DFT results

At the PET-OMat-S (machine-learned potential) level, La2Co3 (Cmce) (+1% biaxial strain in the (001) plane) shows a volume per atom of 19 A^3/atom. Measurements on unstrained La2Co3 (Cmce) find a volume of 19.59 Å³/atom (diffraction).
According to DFT-PBE, Fe2Co2Ni (R3m) has a volume per atom of 11 A^3/atom.
According to PBE0@PBE, a two-dimensional crystal of ZrSn2PtSe8 (both in-plane lattice constants changed by +0.75%) has a CBM depth below vacuum of 5.0 eV.
According to DFT (LDA), A15 Ti3Au (+1.6% biaxial strain in (001), no Poisson relaxation) has a DOS within ~0.2 eV of E_F of 1.059 states/eV per atom.